## GaMgPt [I4mm, #107]
SCAN+rVV10 results
formation enthalpy: -0.75 eV atom⁻¹

## Sc₂Se₂Te [R3m, #160]
rVV10 results
conduction-band effective mass: 0.50 mₑ

## Ni₂Se₃ [R3̄m, #166]
rVV10 results
density of states within about 0.2 eV of the Fermi energy: 0.664 states/eV per atom
Voigt–Reuss–Hill shear modulus: 26.44 GPa
Hill Young's modulus EH: 70.35 GPa
single-crystal elastic constant C11: 121.7 GPa
single-crystal elastic constant C12: 61.17 GPa
single-crystal elastic constant C13: 46.65 GPa

## InS [Pnnm, #58]
r²SCAN results
d_max from In to its first coordination shell: 2.801 Å

## O₆PbSn₂Zr [P4mm, #99]
HSE06 results
cell volume per atom: 14.1 Å^3/atom

## Pt4CuAl3 [P2/m]
HSE06 results
remark: without LO-TO splitting
maximum zone-center phonon frequency (no LO-TO splitting): 350 cm⁻¹

## AgAu₃O₄ [P1, #1]
SOGGA results
remark: doubtful: it includes the strain energy of another functional's geometry
relative energy taking the P1̄ atomic ordering with 46% unlike-species pairs as zero: 3.132 meV per atom

## Hf₃Mg₅ [I4/mmm, #139]
HSE06 results
density of states within about 0.2 eV of the Fermi energy: 0.727 states/eV per atom

## C₆H₈N₂O₂ [P2₁/c, #14], +1.2% biaxial strain in the (001) plane
r2SCAN+D3(BJ) results
remark: doubtful: the cell may not be fully relaxed
conduction-band effective mass: 2.64 mₑ

## CrO₄Rb₃ [I4̄2m, #121], on the lattice of K3CrO4
LDA+U results
magnetization M: 0.12 μB/atom

## CMnN₂ [P6₃/mmc, #194], on the lattice of CoCN2
r2SCAN-L results
density of states within about 0.2 eV of the Fermi energy: 0.381 states/eV per atom
DOS spin polarization near EF: -28.50 %
highest spin moment of any atom: 2.989 Bohr magnetons

## C₆H₆O₄ [P2₁, #4], at 4 GPa
HSE06+D3 results
cell volume per atom: 7.9 Å^3/atom
lab value: C6H6O4 (P21) at ambient pressure: volume 9.73 Å³/atom (173 K, diffraction)